When ScBi₂FeO₆ (space group R3, rhombohedral) (+1% biaxial strain in the (0001) plane) is calculated with PBE, the V/N is 13.8 Å³/atom.
When HfZr₂O₆ (space group Immm, orthorhombic) (at 12 GPa) is calculated with PBEsol, the V/N is 10.3 Å³/atom.
When Al₆N₅P (space group Cm, monoclinic) is calculated with PBE, the V/N is 12.1 Å³/atom.
We ran r2SCAN on alpha-NaOH (space group Cmcm, orthorhombic) (+4.5% biaxial strain in the (001) plane) and found that its V/N is 11.1 Å³/atom. In experiments on unstrained NaOH (P21/m), the volume is 10.98 Å³/atom (diffraction).
When Ga3Al2P5 (space group Cm) (-2% uniaxial strain along [100]) is calculated with LDA, the V/N is 19.6 Å³/atom.
We ran PBEsol on NbSi2C2Sn (space group P3m1) and found that its V/N is 14.6 Å³/atom.
We ran optB88-vdW on WC-type NbN (space group P6̄m2, hexagonal) (-1% biaxial strain in the (0001) plane) and found that its V/N is 10.8 Å³/atom. When unstrained NbN (P-6m2) is measured, the volume is 10.44 Å³/atom (diffraction).
When LuAgZnP2 (space group P3m1) (-1% uniaxial strain along [0001]) is calculated with PBEsol, the V/N is 18.0 Å³/atom.
We ran PET-OMat-S (machine-learned potential) on Hf₄Co₇Ge₆ (space group Im3̄m, cubic) (+1.5% biaxial strain in the (110) plane) and found that its V/N is 14.5 Å³/atom.
We ran PBE on L12 LaTl3 (space group Pm-3m) and found that its V/N is 29.4 Å³/atom.
We ran PBE on PdNi₃ (space group C2/m, monoclinic) (+0.8% uniaxial strain along [001]) and found that its V/N is 12.1 Å³/atom.
We ran PBEsol on TlSbS₂ (space group R3̄m, rhombohedral) and found that its V/N is 24.7 Å³/atom. In the lab, TlSbS2 (P-1) shows a volume of 26.66 Å³/atom (diffraction).
We ran PBE+D3 on MgZnO₂ (space group P3m1, trigonal) and found that its V/N is 12.1 Å³/atom.
When InAlAsSb (space group P3m1, trigonal) (+1.5% biaxial strain in the (10-10) plane) is calculated with PBEsol, the V/N is 29.1 Å³/atom.
We ran PET-OMat-S (machine-learned potential) on AgS₃ (space group Im3̄m, cubic) and found that its V/N is 17.5 Å³/atom.
When Ge₂CO₂ (space group I4̄m2, tetragonal) is calculated with SevenNet-l3i5+D3(BJ) (machine-learned potential) (remark: doubtful: it relaxed to a cell whose proportions differ from the given one's by over 8%), the V/N is 13.3 Å³/atom.